With r2SCAN+rVV10, we obtain for the (100) surface of ScNiAlN [P4/nmm] (5.0 Å film) an average DOS within approximately ±0.2 eV of the Fermi level of 0.782 states/eV per atom.
Calculations on rhombohedral ZnCdSe2(11-20) [R3m] (film 8.3 angstroms in thickness) with r2SCAN yield a calculated lowest direct bandgap of 2.000 eV. In experiments on bulk ZnCdSe2 (alloy, F-43m), the band gap is 2.1 eV (experimental value quoted from Adachi's 2009 compilation).
With MGGAC, we obtain for tetragonal Sn2AlTi5(100) [I4/mcm] (film 10.5 angstroms in thickness) an average DOS within approximately ±0.2 eV of the Fermi level of 1.265 states/eV per atom.
With r2SCAN, we obtain for tetragonal TiKF2Cl2 [P4/mmm] an average DOS within approximately ±0.4 eV of the Fermi level of 0.361 states/eV per atom, a near-EF spin polarization of 99.50 % and a max. atomic spin moment ms of 0.769 μB.
With HSE06, we obtain for monoclinic ZnCaTeO5 [C2/c] an E_f of -1.76 eV per atom.
With r2SCAN, we obtain for neutral antisite gallium on the rhodium sublattice in cubic GaRh4LiO8 [F-43m] (56-atom simulation cell, with respect to the elemental phases) a ΔEf of -3.08 eV.
Calculations on tetragonal IrV2Ti2(110) [I4/mmm] (film 4.3 angstroms in thickness) with r2SCAN yield a calculated band gap of 0.00 eV.
With r2SCAN, we obtain for the (10-10) surface of TaMoSi [P-62m] (11.9 Å film) a workfunction of 4.47 eV.
With PBEsol, we obtain for AlSnS2 [R-3m] an average DOS within approximately ±0.4 eV of the Fermi level of 0.208 states/eV per atom.
Calculations on Te substituting for Se (3-fold site) in laitakarite (Bi4Se3) [R-3m] (1 in 12) with optB88-vdW (remark: doubtful: it includes the strain energy of another functional's geometry) yield an energy of substitution of 0.28 eV.
Calculations on tetragonal ZnNiIrTa [I-4m2] with HSE06 yield an average DOS within approximately ±0.2 eV of the Fermi level of 0.055 states/eV per atom.
Calculations on molybdenum incorporated on the iron sublattice (4-fold site) in cubic Fe3O4 (ferrosoferric oxide) [Fd-3m] (substituted fraction x = 1/12) with PBEsol yield an energy of substitution of 1.48 eV.
Calculations on Ti substituting for La in orthorhombic LaGaO3 [Pnma] (1 in 8) with WC yield a net spin magnetization integrated over the cell of 1 μB and a max. atomic spin moment ms of 0.934 μB.
With PBEsol, we obtain for monoclinic Cu2TeSe3 [Cc] a Debye characteristic temperature from elastic data of 207.8 K.
With HSE06, we obtain for cadmium incorporated on the magnesium sublattice (next to 12 Mg) in cubic Mg7Sb [Fm-3m] (substituted fraction x = 1/28) an average DOS within approximately ±0.4 eV of the Fermi level of 0.299 states/eV per atom.
With HLE17, we obtain for tetragonal Hf2Sb(001) [I4/mmm] (film 9.4 angstroms in thickness) a workfunction of 4.22 eV.